## Pt2PdSe6 (P-31m, trigonal), P-31m order with 33% unlike pairs
r²SCAN+D3(BJ) results
volume per atom: 20.5 A^3/atom

## CdBr2, sheet, on the lattice of CdCl2
LDA results
E_vac − E_VBM: 7.17 eV

## FeAlSi2 (Cmcm)
RPA@r²SCAN results
formation energy: -0.20 eV per atom

## CuAg2N (C2/m, monoclinic)
PBEsol results
volume per atom: 13.2 A^3/atom

## W2Ru7Pt (P3m1, trigonal)
SevenNet-0 (machine-learned potential) results
remark: without LO-TO splitting
highest Γ-point phonon frequency: 234 cm-1

## Cr2Ir3 (I4/mmm, tetragonal)
SevenNet-l3i5 (machine-learned potential) results
formation energy: -0.21 eV per atom

## Li2CdSiS3Te (Cm, monoclinic)
MVS results
CBM effective mass: 0.31 m0

## MgCu4Sn-type MgYNi4, +2% uniaxial strain along [110]
PET-OMat-S (machine-learned potential) results
volume per atom: 14.3 A^3/atom

## Sc4GaN5 (I-4m2), on the lattice of In4GaN5
PBEsol results
G_Hill: 50.60 GPa
modulus of elasticity (Hill average): 132.4 GPa
C11: 205.1 GPa
C12: 46.02 GPa
C13: 91.79 GPa

## NiZrO3 (R-3, rhombohedral)
LDA+U results
net magnetic moment μ: 0.40 μB/atom

## Sc5SiSeS3 (Cm, monoclinic), -3.6% biaxial strain in the (010) plane
r²SCAN results
DOS near EF (about ±0.2 eV): 0.387 states/eV per atom
average in-plane stress (tensile positive): -10.73 GPa

## KAlO2 (Pbca), +1.6% biaxial strain in the (001) plane
LDA results
volume per atom: 13.8 A^3/atom
measured: unstrained KAlO2 (Pbca): volume = 14.35 Å³/atom (diffraction)

## ordered Sn0.5Si3.5C (Imm2, orthorhombic)
AM05 results
remark: doubtful: it includes the strain energy of another functional's geometry
formation energy: 0.20 eV per atom

## SrSbO3 (C2/m)
LDA results
theoretical minimum direct band gap: 1.476 eV

## SrMg2Sb2O8 (P-3, trigonal), on the lattice of SrMg2P2O8
mBJ results
theoretical bandgap: 5.10 eV

## WNi7 (P-6m2, hexagonal), +3% uniaxial strain along [1-100], other dimensions held
PBEsol+DMFT results
theoretical bandgap: 0.00 eV

## ordered Hg0.25Zn0.75S (P3m1, trigonal), +2% biaxial strain in the (0001) plane
GLLB-SC results
direction-averaged hole mass mh (harmonic mean): 0.498 m0

## Sn3SeTe2 (I4/mmm, tetragonal), +1% uniaxial strain along [001]
PBEsol results
volume per atom: 29.8 A^3/atom

## Zn2Cd2S2SeTe (Aem2)
HSE06 results
theoretical bandgap: 1.68 eV

## MgPd5Al4 (P4/mmm, tetragonal), -1% biaxial strain in the (100) plane
PBEsol results
DOS near EF (about ±0.2 eV): 0.341 states/eV per atom
average in-plane stress (tensile positive): -1.375 GPa

## CdPb2SnS4 (C2/m, monoclinic)
PBEsol results
transverse elastic wave velocity in the polycrystal: 1.971 km s⁻¹
θD from the mean sound velocity: 228.9 K

## CsHgTlCl6 (P312, trigonal), +2% uniaxial strain along [11-20]
mBJ results
CBM effective mass: 2.40 m0

## ordered Al0.8In0.2P0.4Sb0.6 (Imm2, orthorhombic), -0.75% uniaxial strain along [001]
revPBE0 results
theoretical bandgap: 2.14 eV

## Cs2SiF6 (Fm-3m), -1% biaxial strain in the (111) plane
GW (G0W0 from PBEsol) results
theoretical minimum direct band gap: 10.74 eV